Simulation summary

formula	symmetry	experimental value	theory	remark	result
Na2PbCdCl6	R3	-	OFR2	doubtful: it includes the strain energy of another functional's geometry	formation energy per atom -1.51 eV atom⁻¹
CaScTaIr2	I-4m2	-	optB88-vdW	-	formation energy per atom -0.74 eV atom⁻¹
BeSiP2	Pna2_1	-	HISS	-	B0 106 GPa
ordered Be2Zr0.5Ti0.5	Immm	-	HISS	-	B0 130 GPa
VTaC	P21/m	-	r2SCAN	-	formation energy per atom -0.60 eV atom⁻¹
scheelite CaWO4	-	volume 13.02 Å³/atom (298 K, diffraction)	PBEsol	-	atomic volume 12.8 Å³/atom
Ir2CuNi	I-4m2	-	HSE06	-	softest optical mode frequency at q = 0 (negative if unstable) 136.9 cm⁻¹
MgHfPd2	P4/mmm	-	OFR2	-	atomic volume 17.0 Å³/atom